Within r²SCAN+D3(BJ), Ti6TeSe5 (Cmm2, #35) is found to have an average volume per atom of 18.9 Å3/atom.

A neutral vanadium-on-Ge antisite (6-fold site) in V10Ge7 (P-31m, #162) (34-atom cell) was studied in hybrid DFT (HSE06), where its DOS within ~0.4 eV of EF equals 0.485 states/eV per atom.

A neutral Nb-on-Al antisite in AlNbO4 (C2/c) (24-atom cell) was studied in r²SCAN+D3(BJ), where its net μ_spin per cell equals 2 Bohr magnetons.

Within HSEsol, ordered NaLuSe1.25S0.75 (Cm, #8) is found to have a calculated band gap of 2.80 eV.

Within DFT (r2SCAN), a KCuS(001) slab (Pnma, #62) (12.4 Å film) is found to have a calculated band gap of 1.42 eV.

Within DFT-PBEsol, ordered Zr2GaSe1.5S2.5 (Cm, #8) is found to have a DOS within ~0.4 eV of EF of 0.332 states/eV per atom and a mixing energy relative to Zr2GaSe4 and Zr2GaS4 in the P2/m structure of 1.132 meV/atom.

YTaN2O (Pmc2_1, #26) was studied in r²SCAN+D3(BJ), where its calculated minimum vertical band gap equals 3.015 eV. When YTaN2O (alloy, Pnma) is measured, the band gap is 2.1 eV (diffuse reflectance).

Within DFT (r2SCAN), a Ti6In2O(10-10) slab (P-3m1, #164) (15.2 Å film) is found to have an electron work function of 4.19 eV.

S-site Bi in Rb2Pt3S4 (Fmmm, #69) (1 in 16) was studied in SCAN+rVV10 (remark: doubtful: it includes the strain energy of another functional's geometry), where its substitutional energy equals 2.32 eV.

VOF2 (Pnn2, #34) was studied in LDA+U, where its maximum local spin moment equals 1.032 Bohr magnetons.

TaSe3 (P2_1/m, #11) was studied in rev-vdW-DF2, where its DOS within ~0.4 eV of EF equals 0.190 states/eV per atom.

Within PET-OMat-S (machine-learned potential), YMnPdSi2 (I-4m2, #119) is found to have an E_f of -0.76 eV per atom.

Within DFT-PBEsol, La-site Sr in LaCoSi3 (I4mm, #107) (1 in 5) is found to have a substitutional energy of 1.23 eV.

Bi-site Zn in Ba2BiSbO6 (C2/m, #12) (1 in 4) was studied in DFT-PBEsol, where its substitutional energy equals 0.50 eV.

Within hybrid DFT (HSE06), Pd2Cu7 (P-31m, #162) is found to have a DOS within ~0.2 eV of EF of 0.252 states/eV per atom.

Ba4Ge2O (P2_1/m, #11) was studied in DFT-PBEsol, where its DOS within ~0.4 eV of EF equals 0.388 states/eV per atom.

Pt substituting for Sn in NiSnF6 (R-3) (1 in 4) was studied in r²SCAN+rVV10, where its net μ_spin per cell equals 8 Bohr magnetons and its maximum local spin moment equals 1.768 Bohr magnetons.

Within DFT-PBEsol, Ti-site Ga in Ti4Co7Ge6 (Im-3m, #229) (1 in 8) is found to have a substitutional energy of 1.91 eV.

Ba-site Sr in BaH5O3Cl (P4/nmm, #129) (1 in 4) was studied in MACE-MPA-0+D3(BJ) (machine-learned potential), where its substitutional energy equals 0.18 eV.

Sc-site La in Sc3Ir2Ga3 (P31m, #157) (1 in 9) was studied in r²SCAN+SOC (remark: doubtful: it includes the strain energy of another functional's geometry), where its substitutional energy equals 0.18 eV.

ordered Pb4SnSe3Te0.5S1.5 (Pm, #6) was studied in DFT-PBEsol, where its average volume per atom equals 27.7 Å3/atom.

In2GaTe2Se (C2, #5) was studied in DFT (r2SCAN), where its DOS within ~0.4 eV of EF equals 0.376 states/eV per atom.

Au3Sn2Bi (P2_1/m, #11) was studied in DFT-PBEsol, where its average volume per atom equals 23.3 Å3/atom.

Within hybrid DFT (HSE06), BSiGeP (P-4, #81) is found to have a calculated band gap of 0.92 eV.